formula; symmetry; measured; theory; result
defect chalcopyrite mercury indium selenide; -; volume 28.00 Å³/atom (diffraction); DFT (PBE); volume 31 Å³/atom
GeBiInTe4; I-4m2; -; DFT (PBEsol); density of states within about 0.2 eV of the Fermi level 0.383 states/eV per atom